Simulation summary

[r2SCAN meta-GGA] Pr6Zn5 in I4/mmm: density = 6.69 g/cm³, energy above competing phases = 1 meV/atom, states at Fermi level = 0.90 per eV per atom
[r2SCAN meta-GGA] ThFeAl4 in Cmcm: root-mean-square Fermi velocity = 3.60 10⁵ m/s, plasma frequency along a = 3.74 eV, plasma frequency along b = 1.78 eV, plasma frequency along c = 3.35 eV
[r2SCAN meta-GGA] Hf3TaAl2C2 in P3m1: net magnetic moment = 0.00 μB per atom
[r2SCAN meta-GGA] Zr2Co in Fd-3m: volume = 18.6 Å³ per atom [experimental value: Zr2Co (I4/mcm): volume = 18.62 Å³/atom (diffraction)]
[r2SCAN meta-GGA] Y3Ni4P4 in Immm: formation energy = -1.23 eV per atom
[G₀W₀@r2SCAN (with r2SCAN's spin-orbit coupling added)] MgZn3S4 in P-43m: calculated least direct gap by G0W0 with spin-orbit coupling = 4.00 eV, calculated excess of the least direct gap over the band gap by G0W0 with spin-orbit coupling = 0.00 eV
[r2SCAN meta-GGA] Ta6Nb3Ru (10-2) surface in P21/m: work function = 4.62 eV
[r2SCAN meta-GGA] LaTi2Ir2 in I4/mmm: volume = 20.0 Å³ per atom
[r2SCAN+rVV10] FeNbSe3 in P21/m: barrier to sliding = 3.14 meV/Å², barrier to sliding, at the harder gap if there are two = 3.14 meV/Å²
[r2SCAN meta-GGA] ScZr2NbC4 in Cmmm: volume = 12.4 Å³ per atom
[r2SCAN+rVV10] Li2HgSiSe4 in I-42m (remark: with most of the surface rearranged): elongation of the equilibrium shape = 1, flatness of the equilibrium shape = 1.06, share of the equilibrium shape on its main form of face = 52 %, mean surface energy of the equilibrium shape = 0.48 J/m², formation energy of a 5 nm particle = -0.736 eV per atom, sphericity of the equilibrium shape = 0.95
[DFT (PBEsol)] Y2Rh3Sn5 in Cmc21: shear modulus = 46 GPa, Young's modulus = 121 GPa
[derived from HSE06, and from the study of self-trapping (r2SCAN, with the carrier's self-interaction removed), with any spin-orbit correction] double perovskite Sr2InTaO6: calculated band gap, with any spin-orbit shift, less the depth of the self-trapped hole's level = 4.14 eV
[DFT-LDA] Zr5Sn3 in P63/mcm: density = 7.82 g/cm³, energy above competing phases = -19 meV/atom, states at Fermi level = 0.50 per eV per atom
[RPBE] CaNi2SiP in P4/nmm, (112) surface: adsorption energy of H by RPBE = -0.386 eV, adsorption energy of CO by RPBE = -1.42 eV, adsorption energy of H less that of CO by RPBE = 1.03 eV
[r2SCAN meta-GGA] Ca2Pd2Al in C2/c: density = 4.92 g/cm³, energy above competing phases = -43 meV/atom, cohesive energy = 3.99 eV/atom, states at Fermi level = 0.29 per eV per atom
[r2SCAN+U] FeVO4 in C2/m: shear modulus = 53 GPa, Young's modulus = 142 GPa
[r2SCAN+rVV10] C5H9ON in P21/c: net magnetic moment = 0.00 μB per atom
[r2SCAN meta-GGA] GeSeS (100) surface in I212121: surface energy = 0.39 J/m²
[r2SCAN+rVV10] B4 ZnO (10-10) surface: ionization potential = 5.89 eV [experimental value: ionisation energy = 7.82 eV ((10-10) face)]
[r2SCAN meta-GGA] CaPt2AlSi in P4/nmm, neutral Ca vacancy: change of the net moment by a vacancy = 0.00 μB
[r2SCAN+rVV10] LaScAu (111) surface in P4/nmm: surface energy = 1.28 J/m²
[r2SCAN meta-GGA] Bi5Al2O12 in C2/m: shear modulus = 50 GPa, Young's modulus = 132 GPa
[r2SCAN meta-GGA] Y2Cu16Al in R3m: volume = 13.6 Å³ per atom
[r2SCAN meta-GGA] V in Im-3m: density = 6.38 g/cm³, cohesive energy = 4.67 eV/atom, states at Fermi level = 1.67 per eV per atom [experimental value: density = 5.96 g/cm³ (bcc, 293 K), cohesive energy = 5.2 eV per atom (heat of atomization)]
[r2SCAN meta-GGA] TlVO3 in Pbcm: density = 6.05 g/cm³, energy above competing phases = 2 meV/atom, cohesive energy = 5.16 eV/atom [experimental value: density = 6.09 g/cm³ (290 K)]
[r2SCAN meta-GGA] Fe5Zn3 in Cmmm: density = 7.86 g/cm³, energy above competing phases = 31 meV/atom, cohesive energy = 3.45 eV/atom, states at Fermi level = 0.45 per eV per atom
[G₀W₀@r2SCAN] Ca3Zr2O7 in Cmc21: calculated band gap by G0W0 = 6.36 eV
[r2SCAN meta-GGA] Co2P in P-6: largest atomic moment = 1.22 μB, magnetisation = 0.00 T, size of the spin polarisation at Fermi level = 0.00 %
[r2SCAN+rVV10] K2Zn3SiAs4 in C222: calculated band gap = 0.61 eV
[r2SCAN+rVV10] BaPd2Bi2 in P21/m: formation energy = -0.70 eV per atom
[r2SCAN meta-GGA] spinel MgIn2S4: electronic permittivity by r2SCAN = 5.60